1. chalcopyrite zinc germanium diarsenide: DFT-HSE06 computed minimum vertical gap between the valence and conduction bands 1.04 eV; vs lab value: band gap 1.15 eV
2. monoclinic potassium cerium copper sulfide (K₂CeCu₂S₄) (space group C2/m): DFT-r2SCAN volume 22.5 A^3/atom
3. GaSiTe (space group R-3m): HSE06+D3 HSE06 lattice thermal conductivity in the a direction at 300 K from the phonon BTE 31.05 W/m-K, lattice thermal conductivity along the b axis at 300 K from the Boltzmann transport equation with HSE06 31.05 W/m-K, c-axis lattice thermal conductivity at 300 K from the Boltzmann transport equation with HSE06 4.48 W/m-K, four-phonon scattering fraction for heat-carrying phonons at 300 K (BTE, HSE06) 17.0 %, largest eigenvalue of the HSE06 κ_l tensor at 300 K 31.05 W/m-K, MFP below which phonons contribute 50% of κ_lat at 300 K (HSE06, BTE) 108.9 nm
4. orthorhombic intermetallic Fe₂Pt₃Al (space group Cmmm): DFT-r2SCAN net magnetization 1.19 μB/atom